{"compound": "InScSTe2", "system": "two-dimensional (2D) nanosheet, +2% biaxial strain in its plane", "method": "DFT-LDA", "remark": "without LO-TO splitting", "top zone-centre optical mode [cm⁻¹]": 264}
{"compound": "Rb2Mg2SbBi", "space_group": "P4mm", "method": "GGA-PBE", "remark": "without LO-TO splitting", "top zone-centre optical mode [cm⁻¹]": 243}
{"compound": "Hf3Ti3AuAl2", "space_group": "Amm2", "method": "MACE-MPA-0 (machine-learned potential)", "remark": "without LO-TO splitting", "top zone-centre optical mode [cm⁻¹]": 284}
{"compound": "rock-salt SnSb", "space_group": "Fm-3m", "system": "+0.5% uniaxial strain along [001]", "method": "GGA-PBEsol", "remark": "without LO-TO splitting", "top zone-centre optical mode [cm⁻¹]": 89}
{"compound": "rock-salt ScN", "space_group": "Fm-3m", "system": "-1% biaxial strain in the (001) plane", "method": "GGA-PBEsol", "remark": "without LO-TO splitting", "top zone-centre optical mode [cm⁻¹]": 340, "lab value": "ScN (Fm-3m): highest zone-centre phonon = 340.7 cm⁻¹ (film, spectroscopic ellipsometry)"}
{"compound": "HfNI", "system": "two-dimensional (2D) nanosheet, -2% biaxial strain in its plane", "method": "PET-OMat-S+D3(BJ) (machine-learned potential)", "remark": "without LO-TO splitting", "top zone-centre optical mode [cm⁻¹]": 619}
{"compound": "Cu2PbGeS4", "space_group": "I-4", "system": "+1.2% biaxial strain in the (001) plane", "method": "r²SCAN", "remark": "without LO-TO splitting", "top zone-centre optical mode [cm⁻¹]": 339}
{"compound": "beta-SiC", "system": "-0.5% uniaxial strain along [001]", "method": "vdW-DF-cx", "remark": "without LO-TO splitting", "top zone-centre optical mode [cm⁻¹]": 805, "lab value": "unstrained SiC (3C (zinc blende), F-43m): highest zone-centre phonon = 797.5 cm⁻¹ (292 K, FTIR reflectance)"}
{"compound": "pyrite-type OsS2", "method": "GGA-PBEsol", "remark": "without LO-TO splitting", "top zone-centre optical mode [cm⁻¹]": 467}
{"compound": "GePb3", "space_group": "P2/m", "method": "PET-OMAD-S (machine-learned potential)", "remark": "without LO-TO splitting", "top zone-centre optical mode [cm⁻¹]": 161}
{"compound": "Ge", "space_group": "I4/mmm", "method": "Tersoff (force field)", "remark": "without LO-TO splitting", "top zone-centre optical mode [cm⁻¹]": 364, "lab value": "Ge (diamond type, Fd-3m): highest zone-centre phonon = 301 cm⁻¹ (Raman scattering)"}
{"compound": "Mg5S4Te", "space_group": "R3m", "method": "PET-MAD-S 1.6 (machine-learned potential)", "remark": "without LO-TO splitting", "top zone-centre optical mode [cm⁻¹]": 406}